Calculated properties

With DFT-PBE, we obtain for NbZrCN in R3m (at a pressure of 2.5 GPa) a density of states N(E) averaged over approximately EF ± 0.2 eV of 0.335 states/eV per atom and a ⟨vF⟩ of 6.566 10⁵ m/s.
When KCuZrS3 (Cmcm) is measured, the band gap is 1.4 eV (powder, diffuse reflectance). Calculations on KCuZrS3 in Cmcm with HSEsol yield a theoretical smallest valence-to-conduction band gap at the same k-point of 1.482 eV.
Calculations on LiBeSb in P6₃mc with GW (G0W0@PBE) yield a theoretical smallest valence-to-conduction band gap at the same k-point of 1.743 eV.
Calculations on PtPd3GeSi3 in Pm with DFT-PBE yield a mean atomic volume of 15.5 A^3/atom.
Calculations on SnHfS₄ in P3m1 with rVV10 yield an average electron effective mass of 0.55 mₑ.
With r²SCAN+rVV10, we obtain for SnSiO₃ in P2/c a mean atomic volume of 13.1 A^3/atom.
With DFT-PBEsol, we obtain for Mg₂PdZn in P4/mmm (+0.5% [001] uniaxial strain) (remark: doubtful) a ⟨vF⟩ of 9.539 10⁵ m/s.
Calculations on TiNb2TaC4 in P2/m (+3% uniaxial strain along [100]) with LAK yield a density of states N(E) averaged over approximately EF ± 0.2 eV of 0.331 states/eV per atom.
With DFT-r2SCAN, we obtain for TiWRu₂ in Pmma a theoretical Eg of 0.00 eV.
With PET-OMAD-S (machine-learned potential), we obtain for LaPdRuSn₂ in I-4m2 a mean atomic volume of 21.8 A^3/atom.
With PET-OMat-S (machine-learned potential), we obtain for Fe₆CoPt in P4/mmm an E_f of -0.06 eV per atom.
With DFT-PBEsol, we obtain for HfV3N4 in P4/mmm a mean atomic volume of 9.5 A^3/atom.
With rVV10, we obtain for AlBP2 in P-6m2 a ρ of 1.937 g/cc, a mean nearest-neighbor separation of 2.108 Å, a unit-cell parameter a of 3.651 Å, a cell length c of 7.409 Å and an average of the 3 shortest interatomic distances from the Al site of 2.108 Å.
With DFT (LDA), we obtain for YScB₂N₄ in P2/m a ρ of 4.584 g/cc, a mean nearest-neighbor separation of 1.836 Å, a unit-cell parameter a of 5.573 Å, a b-axis lattice constant of 2.648 Å, a cell length c of 5.688 Å and a conventional-cell β of 114.1 degrees.
With DFT-PBEsol, we obtain for GaAl₂P₃ in P3m1 a mean atomic volume of 20.3 A^3/atom.
With DFT-PBEsol, we obtain for VW₃CN₃ in P3m1 a mean atomic volume of 9.8 A^3/atom.